Computed values

rMS-RPBEl run on AlB5P5As [Pm], -1% uniaxial strain along [010] finished: volume = 13 Å³/atom
AM05 run on Sr2Al2O5 [C2/m] finished: volume = 13 Å³/atom
BEEF-vdW run on InAl3As4 [Amm2] finished: volume = 25 Å³/atom
r2SCAN run on CsTe [Pbam] finished: volume = 46 Å³/atom
PBEsol run on RbLiCaTe2 [I-4m2] finished: volume = 36 Å³/atom
HISS+SOC run on Pb3Sn3S2Se4 [P-3m1], +1.5% uniaxial strain along [1-100] finished: volume = 27 Å³/atom
r2SCAN run on fluorite-type LaH2 finished: volume = 15 Å³/atom; vs measured: volume 15.00 Å³/atom (diffraction)
HSE06 run on CaCu2GaAl [I-4m2] finished: volume = 18 Å³/atom
r²SCAN+rVV10+SOC run on ZrPbPtS6 [P3m1] finished: volume = 22 Å³/atom
HSE06 run on Pt8Ag [I4/mmm] finished: volume = 15 Å³/atom
PET-OMAD-S (machine-learned potential) run on cubic CdO2 [Pa-3], -1.2% biaxial strain in the (110) plane finished: volume = 12 Å³/atom
PBEsol run on Mn2B [I4/mcm] finished: volume = 8 Å³/atom; vs measured: volume 9.29 Å³/atom (diffraction)
SevenNet-l3i5 (machine-learned potential) run on LiGeN [P63mc] finished: volume = 12 Å³/atom
vdW-DF3-opt2 run on ordered La3P2Te0.5Se0.5 [C2/m] finished: volume = 28 Å³/atom
HISS run on AlCu [Cmmm] finished: volume = 15 Å³/atom; vs measured: AlCu (C2/m): volume 14.03 Å³/atom (diffraction)
MS2 run on BeAl2SiN4 [I-42m] finished: volume = 9 Å³/atom
r2SCAN run on Mg3ZnSe3Te [Cm] finished: volume = 27 Å³/atom
MS0 run on TlInPd2F6 [Fm-3m] finished: volume = 16 Å³/atom
vdW-DF2 run on BaPt3P [P4mm] (remark: doubtful: it relaxed to a cell whose proportions differ from the given one's by over 8%) finished: volume = 22 Å³/atom
N12 run on Sn3SeS2 [C2/m] finished: volume = 25 Å³/atom
EAM (force field) run on Fe2PtPd [P4/mmm] finished: volume = 13 Å³/atom
r²SCAN+SOC run on LaGa6AlN8 [P-42m] finished: volume = 12 Å³/atom
MACE-MPA-0 (machine-learned potential) run on Ti3Co2Ga [P4/mmm] finished: volume = 14 Å³/atom
r²SCAN+rVV10 run on Ga7N2P4As [R3m] finished: volume = 18 Å³/atom